crystal; symmetry; system; functional; remark; result; measured
Be4Cd2S5Se; R3m; -; r²SCAN+D3(BJ); -; electron effective mass 0.40 mₑ; -
Al2AgS3I; Cm; -; PBEsol; doubtful; hole effective mass mh* harmonically averaged over directions 1.032 mₑ; -
YBa3; Fm-3m; -; PBEsol; -; "density of electronic states g(E) within roughly 0.2 eV on either side of the Fermi level 1.223 states/eV per atom; mean magnitude of the group velocity on the Fermi surface 2.870 10⁵ m/s; intraband plasma frequency ωp (isotropic average) 2.634 eV; ρ0λ averaged over transport directions 25.39 10⁻¹⁶ Ω m²"; -
ReMnNb10; I4/mmm; -; PBEsol; -; density of electronic states g(E) within roughly 0.4 eV on either side of the Fermi level 0.945 states/eV per atom; -
InZnNb4Hf4; Cmmm; -; LDA; -; density of electronic states g(E) within roughly 0.2 eV on either side of the Fermi level 0.914 states/eV per atom; -
YAgTe2; P212121; -; PET-OMat-S (machine-learned potential); -; mean atomic volume 30.1 Å³ per atom; -
Al4NPAs2; Amm2; -; PET-MAD-S 1.6 (machine-learned potential); -; "shear modulus (VRH average) 49.61 GPa; E_Hill 125.0 GPa; νH 0.260; calculated Vickers hardness (empirical relation) 7.491 GPa; longitudinal sound velocity vl (polycrystalline) 6.737 km s⁻¹; transverse wave speed cT in a polycrystalline solid 3.837 km s⁻¹"; -
CaCN2; R-3m; -; rSCAN; -; mean atomic volume 14.4 Å³ per atom; volume 14.54 Å³/atom (diffraction)
AlPt2Mg; P4/mmm; lattice parameters set to MgAu2Al values; HSE06; -; "density of electronic states g(E) within roughly 0.2 eV on either side of the Fermi level 0.371 states/eV per atom; mean magnitude of the group velocity on the Fermi surface 8.942 10⁵ m/s"; -
Mo2CdMgN4; P-3m1; -; optB88-vdW; doubtful: it includes the strain energy of another functional's geometry; formation energy per atom -0.85 eV atom⁻¹; -
CuCdLa2Si2; P-6m2; -; PBEsol; doubtful: two programs disagree under PBEsol; intraband plasma frequency ωp (E ∥ c) 2.104 eV; -
ordered Ga1.5In0.5S3; R3; -; WC; -; hole effective mass mh* harmonically averaged over directions 0.583 mₑ; -
Al2Pd; Fm-3m; -; LDA; -; mean atomic volume 16.6 Å³ per atom; -
Zn3Si; P63/mmc; -; MACE-MPA-0 (machine-learned potential); -; formation energy per atom 0.19 eV atom⁻¹; -
BaRbSb; P4/nmm; -; PET-OMat-S+D3(BJ) (machine-learned potential); -; incompressibility 16 GPa; -
Rb2LiMoF6; Fm-3m; -; PBEsol; without LO-TO splitting; ω_max(Γ) 519 cm-1; -
RbSc2Cl7; Cmmm; +3% biaxial strain in the (001) plane, other dimensions held; evGW@r²SCAN; -; computed smallest direct gap 6.684 eV; -
CuTi2Ge; P4/mmm; (001)-plane biaxial strain: -1%; HSE06; -; lowest ω_opt(Γ) (< 0 if imaginary) 133.2 cm-1; -
ordered NbAs0.25P0.75; Cm; -; PBEsol; -; mean atomic volume 15.9 Å³ per atom; -
Rb2AuCl; R-3m; -; revM11; -; computed smallest direct gap 7.530 eV; -
ZnHgCd2S4; P-4m2; -; PBEsol; -; Debye temperature from elastic wave velocities 222.7 K; -
Al3PSb2; I-4m2; -; AM05; -; computed smallest direct gap 0.838 eV; -
ZnRh3Ag2; P4/mmm; lattice parameters set to Ag2Cu3Zn values; HSE06; -; "density of electronic states g(E) within roughly 0.2 eV on either side of the Fermi level 0.581 states/eV per atom; spin polarisation of the electronic states near the Fermi level -51.69 %; largest local spin magnetic moment μ_spin 1.286 Bohr magnetons"; -
MgBe3S3Se; P3m1; -; PBEsol; -; static dielectric constant ε0 7.7; -
Hf2V3Ag; R-3m; -; PBEsol; -; "stiffness matrix element C33 295.0 GPa; stiffness matrix element C44 78.39 GPa; intraband plasma frequency ωp (isotropic average) 3.507 eV; ωp (basal plane) 3.662 eV; intraband plasma frequency ωp (E ∥ c) 3.174 eV; ρ0λ averaged over transport directions 11.30 10⁻¹⁶ Ω m²"; -
Mg2AgBO4; I-42m; -; HSE06; -; electron effective mass 0.38 mₑ; -
KClF2; C2/m; -; HSE06; -; computed band gap Eg 5.32 eV; -
wurtzite ZnTe; P63mc; +0.75% biaxial strain in the (10-10) plane; r²SCAN+D3(BJ); -; mean atomic volume 28.3 Å³ per atom; unstrained ZnTe (P63mc): volume 27.59 Å³/atom (diffraction)
ZnCu2I4; I-42m; -1% strain applied along the [100] axis; r²SCAN+D3(BJ)-ATM; -; "E_strain 0.204 meV atom⁻¹; uniaxial stress (tension positive) -0.212 GPa"; -
Sr2N2Cl; C2/c; -; r2SCAN; -; formation energy per atom -1.38 eV atom⁻¹; -
SrCaLi; P4/nmm; -; r2SCAN; -; "mass density 1.794 g cm⁻³; mean NN distance 3.559 Å; lattice parameter a 5.153 Å; c-axis length 9.386 Å; ⟨d⟩ from the Li site to its 9 NNs 3.638 Å"; -
rock-salt HfC; Fm-3m; -; PBEsol; -; mean atomic volume 12.2 Å³ per atom; -